HSE06@PBE run on monoclinic SnGeSi4O12 in C2, monoclinic finished: calculated band gap = 5.51 eV
PBEsol run on orthorhombic Sr3As4(010) surface in Fdd2, orthorhombic, 8.9 Å thin film finished: calculated band gap = 0.65 eV
HSE06@PBE run on trigonal WSSe in P-3m1, trigonal, freestanding sheet, 1 monolayer finished: calculated band gap = 2.37 eV; vs observed: WSSe (P3m1): optical gap 1.9 eV (film, 1 layer, 0 K, photoluminescence)
PBEsol run on tetragonal RhNiAl2(110) surface in P4/mmm, tetragonal, 10.4 Å thin film finished: calculated band gap = 0.00 eV
PBE run on rhombohedral AlBAsSb(11-20) surface in R3m, rhombohedral, 7.8 Å thin film finished: calculated band gap = 0.63 eV
PBEsol run on ZrHf2TiN4 in Cm finished: calculated band gap = 0.00 eV
PBE0@PBE run on tetragonal SnPb3O4 in I4mm, tetragonal finished: calculated band gap = 2.26 eV
PBEsol run on cubic TiFe(110) surface in Pm-3m, cubic, 16.5 Å thin film finished: calculated band gap = 0.00 eV; vs observed: bulk TiFe (CsCl type, Pm-3m): band gap 0 eV (a metal, no gap)
HSEsol run on orthorhombic GaScAlBN4 in Aem2, orthorhombic finished: calculated band gap = 3.85 eV
PBE run on tetragonal Li2ClF(110) surface in P4/mmm, tetragonal, 7.2 Å thin film (remark: doubtful: the cells may differ in a second way, such as a distortion that only some of them made, so their differences needn't come from the stated change) finished: calculated band gap = 6.07 eV
r²SCAN run on orthorhombic Sr2Ca2Al6O13 in Fmm2, orthorhombic finished: calculated band gap = 4.07 eV
HSE06@PBE run on trigonal Al2PAs(11-20) surface in P3m1, trigonal, 4.0 Å thin film finished: calculated band gap = 2.86 eV
LDA run on MnNiTe2 in R3m finished: calculated band gap = 0.00 eV
r2SCAN+rVV10 run on Ta2NbP3, (10-10) slab, ~10 Å slab cut parallel to {11-20} of the hexagonal parent structure, with Mo occupying the outermost Ta sites finished: calculated band gap = 0.00 eV
HSE06@PBE run on cubic RbBr(110) surface in Pm-3m, cubic, 5.6 Å thin film finished: calculated band gap = 4.87 eV; vs observed: bulk RbBr (rocksalt, Fm-3m): band gap 7.4 eV
PBE run on monoclinic Bi2Sb2S3Te3 in Cm, monoclinic (remark: doubtful: the gap is so narrow that the bands may be crossed or inverted) finished: calculated band gap = 0.12 eV
HSE06+D3(BJ) run on wurtzite InN in P63mc finished: calculated band gap = 0.59 eV; vs observed: band gap 0.7 eV (300 K, direct)
r²SCAN run on monoclinic Ge2SeTe(010) surface in Cm, monoclinic, 10.1 Å thin film finished: calculated band gap = 0.93 eV
r²SCAN run on monoclinic Cd2V2O7(110) surface in C2/m, monoclinic, 5.5 Å thin film finished: calculated band gap = 3.06 eV
PBEsol run on rutile-type CrO2(100) surface, 8.8 Å thin film finished: calculated band gap = 0.00 eV
HSE06@PBE run on SnSSe in Cm, sheet, 1 layer finished: calculated band gap = 1.61 eV; vs observed: SnSSe (alloy, P-3m1): band gap 1.59 eV (nanostructure, diffuse reflectance)
r²SCAN run on Na3Bi in Fm-3m finished: calculated band gap = 0.28 eV; vs observed: Na3Bi (P63/mmc): band gap 0.36 eV (film, 1 layer, 5 K, scanning tunnelling spectroscopy)
HSE06@PBE run on rhombohedral GaAlO3 in R3c, rhombohedral finished: calculated band gap = 5.68 eV; vs observed: GaAlO3 (alloy, R-3c): band gap 6.45 eV (film, XPS energy-loss onset)
PBEsol run on YScN2 in P4/mmm, (110) surface, 4.7 Å film finished: calculated band gap = 0.34 eV
HSE06 run on rutile SnO2 in P42/mnm, (100) surface, 7.2 Å film finished: calculated band gap = 2.86 eV; vs observed: bulk SnO2 (P42/mnm): band gap 3.6 eV (bulk)
PW91 run on tetragonal CaNi2As2(100) surface in I4/mmm, tetragonal, 8.2 Å thin film finished: calculated band gap = 0.00 eV; vs observed: bulk CaNi2As2 (I4/mmm): band gap 0 eV (a metal, no gap)
WC run on rocksalt LiCl(110) surface in Fm-3m, cubic, 5.4 Å thin film finished: calculated band gap = 4.74 eV; vs observed: bulk LiCl (rock salt, Fm-3m): band gap 9.4 eV (mostly low-temperature values)
PBEsol run on cubic Cr3Si(110) surface in Fm-3m, cubic, 4.0 Å thin film (remark: doubtful) finished: calculated band gap = 0.00 eV; vs observed: bulk Cr3Si (A15, Pm-3n): band gap 0 eV (metallic, no gap)
HSE06@PBE run on SC16 AlAs finished: calculated band gap = 0.99 eV; vs observed: AlAs (F-43m): band gap 2.13 eV (indirect)
PBEsol run on Pt2Si3 in P63/mmc, (0001) surface, 12.1 Å film finished: calculated band gap = 0.00 eV
r²SCAN run on monoclinic Ta2TiVSi8 in Cm, monoclinic finished: calculated band gap = 0.00 eV
PBE run on AlN in Fm-3m, (001) surface, 16.2 Å film finished: calculated band gap = 3.35 eV; vs observed: bulk AlN (P63mc): band gap 6.0 eV (direct)